Q: What does AM05 give for 9R-BaRuO3?
A: The spin moment of Ru is 0.00 μB.

Q: What does BLYP give for Ba4Ru3O10 [Cmce]?
A: The spin moment of Ru is 0.86 μB.
In experiments on Ba4Ru3O10 (Cmce), the ordered moment is 1 μB (for Ru, neutron powder diffraction).

Q: What does rVV10 give for RuO2 [Pa-3, No. 205]?
A: The spin moment of Ru is 0.00 μB.